Computed values

crystal  space group  case  method  remark  result  measured
W3Nb4  R3m  -  DFT-PBEsol  -  DOS within ~0.2 eV of EF 0.962 states/eV per atom  -
Al3Ga2Sb3As2  R3m  -  PET-OMat-S (machine-learned potential)  -  formation energy -0.22 eV/atom  -
B1 table salt  -  -  DFT-PBEsol  doubtful; without LO-TO splitting  highest optical phonon frequency at Γ 174 cm-1  NaCl (Fm-3m): highest zone-centre phonon 164 cm⁻¹ (film, far-infrared transmission)
YGa2AlN4  P-42m  -  DFT-PBEsol  -  volume 12.6 Å3/atom  -
TaW6  C2/m  (001)-plane biaxial strain: -3.6%  DFT-PBEsol  -  ΔE vs. the undeformed cell 76.87 meV atom⁻¹; average in-plane stress (σxx + σyy)/2 (tensile > 0) -22.01 GPa  -
zinc-blende AlAs  F-43m  -  DFT-PBEsol  -  harmonic average of the effective mass of holes over crystal directions 0.218 mₑ  -
K2TaBiO6  Fm-3m  -  MACE-MPA-0 (machine-learned potential)  -  polycrystalline longitudinal elastic wave velocity vl 6.006 km/s; polycrystalline transverse sound velocity 3.631 km/s; Debye temperature ΘD from the average sound velocity 491.8 K  -
CsCl-type AlIr  -  -  LAK  doubtful  DOS within ~0.2 eV of EF 0.223 states/eV per atom  -
WMoS4  -  2D form, constrained to the WMoSe4 lattice  DFT-r2SCAN  without LO-TO splitting  highest optical phonon frequency at Γ 434 cm-1  -
GaB3N2As2  Pmm2  -  GFN1-xTB (tight binding)  doubtful: it relaxed to a cell whose proportions differ from the given one's by over 8%  volume 14.1 Å3/atom  -
Na2Mn2CS  P4mm  -  SevenNet-l3i5 (machine-learned potential)  doubtful: it relaxed to a cell whose proportions differ from the given one's by over 8%  volume 19.1 Å3/atom  -
Al12Sb3PAs8  Cm  (001)-plane biaxial strain: +1%  DFT-PBE  -  cell parameter a 13.82 Å; b-axis length 12.52 Å; c 7.096 Å; density 3.632 g/cm3; average nearest-neighbor distance 2.498 Å; shortest P–neighbor distance in the first coordination shell 2.413 Å  -
ZrSiC2  P63mc  -  DFT-HSE06  -  calculated bandgap energy 1.28 eV  -
FeCo9  P-6m2  +4.5% strain applied along the [1-100] axis  DFT-PBEsol  -  DOS within ~0.2 eV of EF 0.955 states/eV per atom; DOS spin polarization near EF -64.08 %; highest spin moment of any atom 2.513 μB  -
vaesite (nickel disulfide)  -  (001)-plane biaxial strain: -1%  DFT-PBEsol  -  volume 13.9 Å3/atom  unstrained NiS2 (Pa-3): volume 15.33 Å³/atom (diffraction)
Ga3N2As  I-4m2  (100)-plane biaxial strain: -1.5%  DFT-PBE  -  calculated bandgap energy 0.00 eV  -
AlN  F-43m  -0.8% biaxial strain in the (110) plane  GW (G0W0 from PBE)  -  calculated smallest direct gap 5.676 eV  AlN (F-43m): smallest direct gap 5.93 eV (film, spectroscopic ellipsometry)
YSc3AlN5  Cm  -  PET-OMat-S (machine-learned potential)  -  incompressibility 183 GPa  -
W2Ag  Fmmm  +1.5% strain applied along the [100] axis  DFT-PBE  -  first-shell W bond distance (max.) 3.253 Å; avg. transverse strain εT -0.657 %  -
HfSiC2  P3m1  -  HSEsol  -  calculated bandgap energy 1.78 eV  -
Pt2Ni2GeSi3  P4mm  -2% biaxial strain in the (001) plane  DFT-PBE  -  DOS within ~0.2 eV of EF 0.300 states/eV per atom; ΔE vs. the undeformed cell 8.545 meV atom⁻¹; average in-plane stress (σxx + σyy)/2 (tensile > 0) -4.791 GPa  -
cubic BaFeO3  Pm-3m  -  DFT-PBEsol  -  DOS within ~0.2 eV of EF 0.231 states/eV per atom; DOS spin polarization near EF -22.74 %; highest spin moment of any atom 2.798 μB  -
InAlP2  P-4m2  +2% biaxial strain in the (001) plane, other dimensions held  DFT-PBEsol  -  average nearest-neighbor distance 2.470 Å; shortest Al–neighbor distance in the first coordination shell 2.419 Å; first-shell Al bond distance (max.) 2.430 Å  -
ScGa2P2As  P-6m2  -  DFT (LDA)  doubtful: it includes the strain energy of another functional's geometry  formation energy -0.21 eV/atom  -